{"formula": "orthorhombic InS", "sg": "Pnnm", "xc": "HSE06+D3", "net spin moment [μB per atom]": 0.00}
{"formula": "Ag3Zn4Ga", "sg": "No. 187", "xc": "DFT-r2SCAN", "net spin moment [μB per atom]": 0.00}
{"formula": "sodium zinc antimonide", "sg": "No. 129", "xc": "DFT-r2SCAN", "net spin moment [μB per atom]": 0.00}
{"formula": "K4ZnO3", "sg": "No. 9", "xc": "DFT-r2SCAN", "net spin moment [μB per atom]": 0.00}
{"formula": "ScAsSe", "sg": "P4/nmm", "xc": "DFT-PBEsol", "net spin moment [μB per atom]": 0.00}
{"formula": "Rb4LiSn8TeBr19", "sg": "No. 3", "xc": "HSEsol", "net spin moment [μB per atom]": 0.00}
{"formula": "ThMoTcGe2", "sg": "I-4m2", "xc": "DFT-PBEsol", "net spin moment [μB per atom]": 0.00}
{"formula": "AlB2-type BaGa2", "sg": "No. 191", "xc": "DFT-r2SCAN", "net spin moment [μB per atom]": 0.00}
{"formula": "Mg2Ni20GeB6", "sg": "No. 225", "xc": "DFT-r2SCAN", "net spin moment [μB per atom]": 0.00}
{"formula": "Pt2Ag2Be", "sg": "No. 194", "xc": "DFT-r2SCAN", "net spin moment [μB per atom]": 0.00}
{"formula": "barium gallate", "sg": "No. 173", "xc": "DFT-r2SCAN", "net spin moment [μB per atom]": 0.00}
{"formula": "LuB3O6", "sg": "No. 9", "xc": "DFT-r2SCAN", "net spin moment [μB per atom]": 0.00}
{"formula": "Ga4B39N32", "sg": "No. 164", "xc": "DFT-r2SCAN", "net spin moment [μB per atom]": 0.00}
{"formula": "ZnB3As3Se", "sg": "No. 160", "xc": "DFT-r2SCAN", "net spin moment [μB per atom]": 0.00}
{"formula": "LiCa2AlSi2", "sg": "No. 11", "xc": "DFT-r2SCAN", "net spin moment [μB per atom]": 0.00}
{"formula": "BeSnN2", "sg": "No. 33", "xc": "DFT-r2SCAN", "net spin moment [μB per atom]": 0.00}
{"formula": "Na2AgPO4", "sg": "No. 31", "xc": "DFT-HSE06", "net spin moment [μB per atom]": 0.00}
{"formula": "CaAgI3", "sg": "No. 148", "xc": "DFT-r2SCAN", "net spin moment [μB per atom]": 0.00}
{"formula": "bismuth orthotantalate", "sg": "No. 2", "xc": "r2SCAN+rVV10", "net spin moment [μB per atom]": 0.00}
{"formula": "GaAl2Si2As3", "sg": "P63mc", "xc": "r2SCAN+rVV10", "net spin moment [μB per atom]": 0.00}
{"formula": "HfCuSi2", "sg": "P4/nmm", "xc": "DFT-PBEsol", "net spin moment [μB per atom]": 0.00}
{"formula": "C15 YFe2", "sg": "Fd-3m", "xc": "DFT-r2SCAN", "net spin moment [μB per atom]": 1.22, "experiment": "saturation moment per atom = 0.9333 μB"}
{"formula": "Ca2GeSe3", "sg": "No. 164", "xc": "r2SCAN+rVV10", "net spin moment [μB per atom]": 0.00}
{"formula": "Sr2Pr3As4Br", "sg": "P63/mmc", "xc": "r2SCAN+rVV10", "remark": "4f moments left out", "net spin moment [μB per atom]": 0.00}
{"formula": "Mg2TiO3", "sg": "No. 164", "xc": "DFT-r2SCAN", "net spin moment [μB per atom]": 0.00}
{"formula": "CaBiFeTiO6", "sg": "No. 146", "xc": "r2SCAN+U", "net spin moment [μB per atom]": 0.00}
{"formula": "AgHg2GaSe4", "sg": "I-42m", "xc": "HSE06+D3", "net spin moment [μB per atom]": 0.00}
{"formula": "NaAsSeS", "sg": "No. 9", "xc": "r2SCAN+rVV10", "net spin moment [μB per atom]": 0.00}
{"formula": "Na2ZnSnSe4", "sg": "No. 121", "xc": "DFT-r2SCAN", "net spin moment [μB per atom]": 0.00}
{"formula": "sodium yttrium oxide", "sg": "No. 166", "xc": "DFT-r2SCAN", "net spin moment [μB per atom]": 0.00}
{"formula": "Hg6Cd2ZrTi7O24", "sg": "No. 146", "xc": "r2SCANh", "net spin moment [μB per atom]": 0.00}
{"formula": "KGaTe2", "sg": "C2", "xc": "r2SCAN+rVV10", "net spin moment [μB per atom]": 0.00}